Calculated properties

Crystal, Symmetry, Case, Method, Remark, Result, experiment
NiAgCu, No. 156, -, EAM (force field), -, shear modulus (Hill average) 29.87 GPa; Young's modulus (Hill average) 82.60 GPa; elastic constant C11 167.2 GPa; elastic constant C12 93.94 GPa; elastic constant C13 86.16 GPa; elastic constant C33 188.6 GPa, -
ScPb2SbO6, Fm-3m, -, GGA-PBE, -, shear modulus (Hill average) 68.09 GPa; Young's modulus (Hill average) 175.6 GPa; elastic constant C11 244.9 GPa; elastic constant C12 86.05 GPa; elastic constant C44 61.43 GPa, -
CrFePtNi, No. 25, -, MACE-MPA-0 (machine-learned potential), -, shear modulus (Hill average) 86.95 GPa; Young's modulus (Hill average) 222.6 GPa; Poisson's ratio (Hill average) 0.280; longitudinal speed of sound in a polycrystal 4.938 km/s; transverse speed of sound in a polycrystal 2.729 km/s; elastic Debye temperature 386.4 K, -
Ni3AgBi, No. 187, -, MACE-MPA-0 (machine-learned potential), -, shear modulus (Hill average) 14.95 GPa; Young's modulus (Hill average) 42.61 GPa; elastic constant C11 123.3 GPa; elastic constant C12 115.9 GPa; elastic constant C13 41.83 GPa; elastic constant C33 205.0 GPa, -
Pb2SnSe3, No. 164, -, GGA-PBEsol, doubtful, shear modulus (Hill average) 31.45 GPa; Young's modulus (Hill average) 79.37 GPa; elastic constant C11 95.66 GPa; elastic constant C12 27.74 GPa; elastic constant C13 43.34 GPa; elastic constant C33 79.92 GPa, -
Cu2InGaO4, P-3m1, -, GGA-PBE, -, shear modulus (Hill average) 41.62 GPa; Young's modulus (Hill average) 112.8 GPa; elastic constant C11 171.6 GPa; elastic constant C12 78.18 GPa; elastic constant C13 94.98 GPa, -
LiCaInF6, P-31c, -, PET-MAD-S 1.6 (machine-learned potential), -, shear modulus (Hill average) 28.33 GPa; Young's modulus (Hill average) 73.76 GPa; elastic constant C11 97.40 GPa; elastic constant C12 46.77 GPa; elastic constant C13 48.72 GPa; elastic constant C33 78.16 GPa, -
hexagonal-diamond Ge, No. 194, initial structure: lonsdaleite, MACE-MPA-0 (machine-learned potential), -, shear modulus (Hill average) 47.00 GPa; Young's modulus (Hill average) 117.1 GPa; elastic constant C11 140.9 GPa; elastic constant C12 49.75 GPa; elastic constant C13 35.70 GPa; elastic constant C33 167.8 GPa, "Ge (Fd-3m): shear modulus = 52 GPa (300 K, sqrt(C44(C11-C12)/2) from single-crystal constants), Young's modulus = 133 GPa (polycrystal, 298 K)"
Co3Ni2Si10, No. 12, -, MACE-MPA-0 (machine-learned potential), -, shear modulus (Hill average) 67.25 GPa; Young's modulus (Hill average) 180.3 GPa; Poisson's ratio (Hill average) 0.341; longitudinal speed of sound in a polycrystal 7.575 km/s; transverse speed of sound in a polycrystal 3.721 km/s; elastic Debye temperature 527.6 K, -
TiVW2, No. 10, -, PET-OMat-S (machine-learned potential), -, shear modulus (Hill average) 52.41 GPa; Young's modulus (Hill average) 145.0 GPa; Poisson's ratio (Hill average) 0.383; longitudinal speed of sound in a polycrystal 4.712 km/s; transverse speed of sound in a polycrystal 2.049 km/s; elastic Debye temperature 276.2 K, -
CaTl2Sn, No. 123, -, PET-OMAD-S (machine-learned potential), -, shear modulus (Hill average) 15.96 GPa; Young's modulus (Hill average) 42.37 GPa; elastic constant C11 57.11 GPa; elastic constant C12 38.18 GPa; elastic constant C13 30.64 GPa; elastic constant C33 55.13 GPa, -
Ca2AsCl, No. 156, -, PBE+D3, -, shear modulus (Hill average) 7.87 GPa; Young's modulus (Hill average) 22.01 GPa; elastic constant C11 62.68 GPa; elastic constant C12 21.37 GPa; elastic constant C13 22.50 GPa, -
ZnSn7O8, No. 107, -, MACE-MPA-0+D3(BJ) (machine-learned potential), -, shear modulus (Hill average) 19.35 GPa; Young's modulus (Hill average) 52.05 GPa; elastic constant C11 93.14 GPa; elastic constant C12 82.01 GPa; elastic constant C13 35.70 GPa; elastic constant C33 56.93 GPa, -
Mg2Hg4S3Te3, P3m1, -, PET-MAD-S 1.6 (machine-learned potential), -, shear modulus (Hill average) 13.97 GPa; Young's modulus (Hill average) 38.06 GPa; elastic constant C11 67.65 GPa; elastic constant C12 33.83 GPa; elastic constant C13 32.64 GPa; elastic constant C33 81.40 GPa, -
Hg4SSeTe2, No. 156, -, Stillinger-Weber (force field), -, shear modulus (Hill average) 16.26 GPa; Young's modulus (Hill average) 43.91 GPa; elastic constant C11 70.09 GPa; elastic constant C12 38.84 GPa; elastic constant C13 35.86 GPa; elastic constant C33 77.35 GPa, -
ZrMo5N6, C2/m, -, PET-OMAD-S (machine-learned potential), -, shear modulus (Hill average) 185.0 GPa; Young's modulus (Hill average) 465.7 GPa; Poisson's ratio (Hill average) 0.259; longitudinal speed of sound in a polycrystal 7.974 km/s; transverse speed of sound in a polycrystal 4.548 km/s; elastic Debye temperature 695.4 K, -
FeCoNi, I4mm, -, EAM (force field), -, shear modulus (Hill average) 56.44 GPa; Young's modulus (Hill average) 151.0 GPa; elastic constant C11 264.9 GPa; elastic constant C12 60.51 GPa; elastic constant C13 143.2 GPa; elastic constant C33 174.1 GPa, "FeCoNi (alloy, Fm-3m): shear modulus = 65 GPa (isotropic average from single-crystal sound velocities); FeCoNi (Fm-3m): Young's modulus = 162 GPa (polycrystal)"
In6GaN2As5, No. 160, -, PET-MAD-S 1.6 (machine-learned potential), -, shear modulus (Hill average) 29.48 GPa; Young's modulus (Hill average) 77.41 GPa; elastic constant C11 110.2 GPa; elastic constant C12 47.21 GPa; elastic constant C13 41.97 GPa; elastic constant C33 140.5 GPa, -
CaSO4, No. 216, -, MACE-MPA-0+D3(BJ) (machine-learned potential), -, shear modulus (Hill average) 4.42 GPa; Young's modulus (Hill average) 12.83 GPa; elastic constant C11 47.77 GPa; elastic constant C12 43.02 GPa; elastic constant C44 6.68 GPa, "CaSO4 (anhydrite, Cmcm): shear modulus = 34 GPa, Young's modulus = 87 GPa"
wurtzite AlSb, No. 186, -, CHGNet 0.3.0 (machine-learned potential), -, shear modulus (Hill average) 7.98 GPa; Young's modulus (Hill average) 22.69 GPa; elastic constant C11 65.73 GPa; elastic constant C12 37.54 GPa; elastic constant C13 38.22 GPa; elastic constant C33 74.99 GPa, "AlSb (F-43m): shear modulus = 33 GPa (polycrystal, 298 K), Young's modulus = 83 GPa (polycrystal, 298 K)"
rock-salt ScN, -, -, LAK, -, shear modulus (Hill average) 171.9 GPa; Young's modulus (Hill average) 410.9 GPa; elastic constant C11 444.0 GPa; elastic constant C12 114.7 GPa; elastic constant C44 177.0 GPa, -
CuMnP, P4/nmm, -, MACE-MPA-0 (machine-learned potential), -, shear modulus (Hill average) 44.43 GPa; Young's modulus (Hill average) 113.7 GPa, -
WNbCSi, No. 160, -, SevenNet-l3i5 (machine-learned potential), -, shear modulus (Hill average) 65.01 GPa; Young's modulus (Hill average) 174.7 GPa; elastic constant C11 243.0 GPa; elastic constant C12 104.8 GPa; elastic constant C13 187.2 GPa; elastic constant C33 342.9 GPa, -
CoNiAl, No. 107, -, PET-OMat-S (machine-learned potential), -, shear modulus (Hill average) 61.17 GPa; Young's modulus (Hill average) 162.9 GPa; Poisson's ratio (Hill average) 0.332; longitudinal speed of sound in a polycrystal 5.918 km/s; transverse speed of sound in a polycrystal 2.971 km/s; elastic Debye temperature 438.9 K, -
YSc6AlN8, No. 6, -, SevenNet-l3i5 (machine-learned potential), -, shear modulus (Hill average) 80.71 GPa; Young's modulus (Hill average) 212.1 GPa, -
MgSnN2, No. 160, -, GGA-PBE, -, shear modulus (Hill average) 54.30 GPa; Young's modulus (Hill average) 140.6 GPa; elastic constant C11 212.7 GPa; elastic constant C12 82.15 GPa; elastic constant C13 53.40 GPa; elastic constant C33 221.3 GPa, -
Sc2MnO3S, P-6m2, -, PET-OMat-S (machine-learned potential), doubtful: it relaxed to a cell whose proportions differ from the given one's by over 8%, shear modulus (Hill average) 23.66 GPa; Young's modulus (Hill average) 60.86 GPa; elastic constant C11 193.6 GPa; elastic constant C12 95.72 GPa; elastic constant C13 -11.42 GPa; elastic constant C33 45.73 GPa, -
LiPdGa6, No. 123, -, MACE-MPA-0 (machine-learned potential), doubtful: it relaxed to a cell whose proportions differ from the given one's by over 8%, shear modulus (Hill average) 12.39 GPa; Young's modulus (Hill average) 34.51 GPa; elastic constant C11 60.46 GPa; elastic constant C12 39.52 GPa; elastic constant C13 56.30 GPa; elastic constant C33 96.86 GPa, -
wurtzite CdO, P63mc, -, PET-OMat-S (machine-learned potential), -, shear modulus (Hill average) 22.34 GPa; Young's modulus (Hill average) 61.99 GPa; elastic constant C11 123.8 GPa; elastic constant C12 82.55 GPa; elastic constant C13 75.26 GPa; elastic constant C33 113.5 GPa, -
Zr2VNb2N5, R3m, -, PET-OMAD-S (machine-learned potential), -, shear modulus (Hill average) 121.7 GPa; Young's modulus (Hill average) 315.6 GPa; elastic constant C11 403.4 GPa; elastic constant C12 171.4 GPa; elastic constant C13 202.3 GPa; elastic constant C33 371.0 GPa, -
Mg2GeSiO6, No. 146, -, MACE-MPA-0+D3(BJ) (machine-learned potential), -, shear modulus (Hill average) 112.8 GPa; Young's modulus (Hill average) 281.5 GPa; elastic constant C11 384.9 GPa; elastic constant C12 135.3 GPa; elastic constant C13 78.48 GPa; elastic constant C33 332.9 GPa, -
Pb2RuNbO6, No. 127, -, MACE-MPA-0 (machine-learned potential), -, shear modulus (Hill average) 50.22 GPa; Young's modulus (Hill average) 136.1 GPa; highest zone-centre vibration of the computed cell 752.0 cm⁻¹; energy relative to the I4/m order 7.761 meV/atom; Poisson's ratio (Hill average) 0.355; longitudinal speed of sound in a polycrystal 5.091 km/s, -